Calculated properties

GFN1-xTB (tight binding) gives ZrTi₆N₇ (C2/m, No. 12) (+1.5% isotropic strain within the (001) plane) an energy relative to the unstrained cell of 6.034 meV/atom and a mean in-plane stress, positive in tension of 5.774 GPa. DFT-PBE predicts that Pr₂Fe₂Pt₆P (Amm2, No. 38) has a formation energy of -0.77 eV per atom. DFT-PBEsol predicts that Hf₂CN (R-3m, No. 166) has a density of states within about 0.2 eV of the Fermi level of 0.227 states/eV per atom and a mean Fermi velocity of 8.856 10⁵ m/s. DFT-PBE gives Mg4ZrN4 (P-43m) (+1% biaxial strain in the (001) plane) a volume of 13.6 Å³ per atom. DFT-PBE gives InGa₂AlP₄ (Cm, No. 8) (+1% isotropic strain within the (010) plane) a volume of 22.5 Å³ per atom. DFT-r2SCAN predicts that In2GaP3 (P3m1) has a calculated smallest direct gap of 0.800 eV. DFT-r2SCAN predicts that NiW₂ (Fm-3m, No. 225) (keeping the NiCu₂ lattice) has a density of states within about 0.2 eV of the Fermi level of 0.942 states/eV per atom, a mean Fermi velocity of 4.771 10⁵ m/s and a largest spin moment on one atom of 0.000 μB. PBE0 predicts that BaCO₃ (P6₃/mmc, No. 194) has a calculated smallest direct gap of 6.778 eV. SCAN predicts that LiAg7 (Fm-3m) (+4.5% shear strain between [001] and [110]) (remark: doubtful: the k-mesh, or the interpolation on it, may be too coarse) has a density of states within about 0.2 eV of the Fermi level of 0.276 states/eV per atom. DFT-PBEsol gives C (Fd-3m) (+1% biaxial strain in the (001) plane) a density of 3.486 g/cm³, a mean distance to the nearest neighbour of 1.549 Å, a shortest distance from C to its first shell of neighbours of 1.549 Å, a longest distance from C to its first shell of neighbours of 1.549 Å and a strain normal to the (001) plane of -0.263 %. In the lab, unstrained C (cubic, Fd-3m) shows a density of 3.512 g/cm³ (298 K). PBE+U gives V₄TlMn₃O₁₂ (Im-3, No. 204) a volume of 10.8 Å³ per atom. PET-OMat-S (machine-learned potential) gives HgPbSe₂ (P3m1, No. 156) an elastic constant C11 of 41.72 GPa, an elastic constant C12 of 24.33 GPa, an elastic constant C13 of 24.24 GPa, an elastic constant C33 of 43.95 GPa and an elastic constant C44 of -4.79 GPa. LDA (VWN) predicts that BaSrTi₂O₆ (Fm-3m, No. 225) has a calculated smallest direct gap of 1.705 eV. Experiment gives BaSrTi2O6 (alloy, Pm-3m) a smallest direct gap of 3.96 eV (film, optical transmittance). CHGNet 0.3.0 (machine-learned potential) gives NiCuSe₂S₂ (P2/m, No. 10) (uniaxial strain ∥ [001]: +1%) a volume of 17.4 Å³ per atom. DFT (LDA) gives Al₆PAs₅ (Pm, No. 6) (-1.5% isotropic strain within the (001) plane) a calculated smallest direct gap of 1.205 eV. rev-vdW-DF2 gives SnMgS₂ (P4mm, No. 99) a lowest optical phonon at the zone centre (negative if imaginary) of 68.10 cm⁻¹. DFT-PBEsol predicts that Hf₃NbO₈ (Pm-3m, No. 221) (-3% isotropic strain within the (001) plane) (remark: doubtful: the average over energy may be far from the value at the Fermi level itself, and can even change the other way) has a density of states within about 0.4 eV of the Fermi level of 0.308 states/eV per atom. GFN1-xTB (tight binding) gives CuBr2 (C2/m) (+1.6% biaxial strain in the (001) plane, other dimensions held) (remark: doubtful: it relaxed to a cell whose proportions differ from the given one's by over 8%) a calculated band gap of 0.00 eV. GW (G0W0@LDA) gives MgZrCSe (P3m1, No. 156) a calculated band gap of 1.40 eV. EAM (force field) gives Co3Pt2Ni3 (P4mm) a volume of 11.6 Å³ per atom. PET-OMat-S (machine-learned potential) gives La₃AlB (Pm-3m, No. 221) a bulk modulus of 45 GPa. DFT-r2SCAN predicts that CeHf₃Si₄ (Pm, No. 6) (uniaxial strain ∥ [100]: +0.5%) has a longest distance from Ce to its first shell of neighbours of 3.065 Å and a mean transverse strain of -0.126 %. PET-OMat-S (machine-learned potential) predicts that WNbSi₂ (Immm, No. 71) has a shear modulus (Hill average) of 67.61 GPa, a Young's modulus (Hill average) of 180.7 GPa, a Poisson's ratio (Hill average) of 0.336, a longitudinal speed of sound in a polycrystal of 5.504 km/s, a transverse speed of sound in a polycrystal of 2.735 km/s and an elastic Debye temperature of 368.2 K. PET-OMAD-S (machine-learned potential) predicts that B₃NP₂ (P3m1, No. 156) (uniaxial strain ∥ [11-20]: +0.75%) has an energy relative to the unstrained cell of 0.460 meV/atom and a uniaxial stress, positive in tension of 2.149 GPa. DFT-PBEsol gives ordered Mg₀.₄Zn₀.₆O (Imm2, No. 44) (-0.5% isotropic strain within the (010) plane) a calculated smallest direct gap of 1.359 eV. When Mg0.4Zn0.6O (alloy, wurtzite, P63mc) is measured, the optical gap is 4.35 eV (film, 298 K, approximate, excitonic absorption edge, barrier layers, optical transmittance). PBE+D3(BJ) gives cubic CsSnBr₃ (Pm-3m, No. 221) (+2.4% isotropic strain within the (001) plane) a calculated smallest direct gap of 0.466 eV. DFT-PBE predicts that Li₂PtF₆ (P4₂/mnm, No. 136) (+1% isotropic strain within the (001) plane) has an energy relative to the unstrained cell of 0.689 meV/atom and a mean in-plane stress, positive in tension of 0.952 GPa. HSE06+D3(BJ) predicts that Rb₄SrSe₂F₂ (P4/mmm, No. 123) has a calculated band gap of 2.00 eV. SevenNet-0 (machine-learned potential) gives PbSnMoO6 (P312) (remark: without LO-TO splitting) a highest zone-center phonon frequency of 695 cm⁻¹. MACE-MPA-0 (machine-learned potential) gives CsPbI₃ (Pm-3m, No. 221) (keeping the CsPbBr₃ lattice) a bulk modulus of 31 GPa. When unstrained CsPbI3 (orthorhombic Pnma) is measured, the bulk modulus is 27.7 GPa (298 K, synchrotron XRD). PET-OMat-S+D3(BJ) (machine-learned potential) gives Zn₃In₂S₆ (P3m1, No. 156) (uniaxial strain ∥ [1-100]: +1.5%) a volume of 21.5 Å³ per atom. When unstrained Zn3In2S6 (P3m1) is measured, the volume is 22.29 Å³/atom (diffraction). DFT-PBE predicts that CdHgAsBr (R3m, No. 160) (uniaxial strain ∥ [0001]: -2.4%) has a volume of 32.7 Å³ per atom.